hexagonal AgReN2 (P63/mmc, no. 194)
functional: HSE06 hybrid DFT
theoretical E_g (direct): 1.80 eV

orthorhombic FeO(OH) (Pca21, no. 29)
functional: r2SCAN meta-GGA
ΔH_f: -1.34 eV per atom
experiment: FeO(OH) (Pnma): formation enthalpy -560.8 kJ/mol (powder, 298.15 K, acid-solution calorimetry)

C15 ThMg2
functional: linear response in PBEsol
electron-phonon mass enhancement parameter λ: 0.62

GaAlF4 (P4/mbm)
functional: r2SCAN+rVV10
ΔH_f: -3.09 eV per atom

hexagonal MgB2
functional: r2SCAN meta-GGA
mass density: 2.66 g cm⁻³
formation energy with respect to competing phases: -37 meV per atom
atomization energy per atom: 4.88 eV per atom
density of states at the Fermi energy: 0.22 per eV per atom
experiment: density 2.62 g/cm³ (theoretical (X-ray) density), cohesive energy 323.3 kcal/mol (derived from formation enthalpy at 298 K)

tetragonal PbRe2O6 (P4/mmm, no. 123)
functional: r2SCAN meta-GGA
net magnetic moment μ: 0.00 μB per atom

NaBeP (P63/mmc)
functional: LAK
ΔH_f: -0.58 eV per atom

orthorhombic Ti3Sn
functional: DFT (PBE)
bulk modulus: 114 GPa

cubic SbOF3 (I-43m, no. 217)
functional: r2SCAN+D4
atomic volume: 13.7 A^3/atom

orthorhombic CsNiH2 (Cmcm, no. 63)
functional: r2SCAN meta-GGA
theoretical electronic band gap: 0.00 eV

cubic Sc6Fe14Co8Al (Fm-3m, no. 225)
functional: r2SCAN meta-GGA
ΔH_f: -0.19 eV per atom

orthorhombic RbKMnAl4O9 (Cmcm, no. 63)
functional: r2SCAN+U
ΔH_f: -2.86 eV per atom

ilmenite-type NaMgCl3
functional: HSE06 hybrid DFT
theoretical E_g (direct): 6.77 eV

Y2Mn3P2O2 (Cmcm)
functional: r2SCAN+rVV10
net magnetic moment μ: 0.02 μB per atom

tetragonal Cu3MnO4 (P42/mmc, no. 131)
functional: r2SCAN+U
largest local moment: 3.88 μ_B
saturation magnetisation μ_0M_s: 0.00 T
ferromagnetic stabilization energy relative to the lowest competing magnetic order: -1 meV per magnetic atom

orthorhombic Ag(AsF6)F (Imma, no. 74)
functional: r2SCAN meta-GGA
largest local moment: 0.47 μ_B
saturation magnetisation μ_0M_s: 0.00 T
ferromagnetic stabilization energy relative to the lowest competing magnetic order: -80 meV per magnetic atom

monoclinic OsO4 (C2/c, no. 15)
functional: r2SCAN meta-GGA
atomic volume: 16.1 A^3/atom
experiment: OsO4 (C2): volume 16.43 Å³/atom (diffraction)

tetragonal Mn2OBr2 (I-4m2, no. 119)
functional: r2SCAN+U
largest local moment: 4.03 μ_B
saturation magnetisation μ_0M_s: 0.00 T
ferromagnetic stabilization energy relative to the lowest competing magnetic order: -125 meV per magnetic atom

BiRhS (P213)
functional: r2SCAN+rVV10
net magnetic moment μ: 0.00 μB per atom

orthorhombic CrOsO4 (Pnc2, no. 30)
functional: r2SCAN meta-GGA
mass density: 8.30 g cm⁻³
atomization energy per atom: 5.49 eV per atom

CoRh2Se4 (Fd-3m), double counting: following, kelvin: 600
functional: PBEsol+DMFT at 600 K, paramagnetic
PM-phase electronic gap within DMFT: 0.5 eV
maximum single-axis long-lived local moment of the paramagnetic phase from DMFT: 2.7 μ_B
largest instantaneous local magnetic moment along one axis from DMFT: 2.82 μ_B

monoclinic CuZnP2O7 (C2, no. 5)
functional: r2SCAN linear response, Monte Carlo
AFM transition temperature T_N from linear-response J_ij: 12 K

RbAlTe2O8 (C2/m)
functional: HSE06 hybrid DFT
theoretical electronic band gap: 3.40 eV

hexagonal BaTlSn (P63/mmc, no. 194)
functional: r2SCAN meta-GGA
mass density: 7.13 g cm⁻³
formation energy with respect to competing phases: -7 meV per atom
atomization energy per atom: 3.07 eV per atom
density of states at the Fermi energy: 0.21 per eV per atom

PdSnF8 (Imm2), compare: mixture
functional: DFT (PBE)
electronic band gap at the PBE level: 0.62 eV

hexagonal YPtSn (P-62m, no. 189)
functional: r2SCAN meta-GGA
bulk modulus: 119 GPa

tetragonal LaCo2B3 (I4/mmm, no. 139)
functional: r2SCAN meta-GGA
atomic volume: 12.3 A^3/atom

tetragonal CaAu2Si2 (I4/mmm, no. 139)
functional: r2SCAN meta-GGA
bulk modulus: 104 GPa

orthorhombic SrWO2N (Imma, no. 74)
functional: DFT (PBE)
ΔH_f: -1.97 eV per atom

KAlSi (P4/nmm)
functional: r2SCAN meta-GGA
mass density: 2.09 g cm⁻³
formation energy with respect to competing phases: -60 meV per atom
atomization energy per atom: 3.19 eV per atom
density of states at the Fermi energy: 0.15 per eV per atom

monoclinic Fe3CrO6 (Cm, no. 8)
functional: r2SCAN meta-GGA
ΔH_f: -1.83 eV per atom

hexagonal VO (P-6m2, no. 187)
functional: r2SCAN+U
largest local moment: 2.14 μ_B
saturation magnetisation μ_0M_s: 0.00 T
ferromagnetic stabilization energy relative to the lowest competing magnetic order: -425 meV per magnetic atom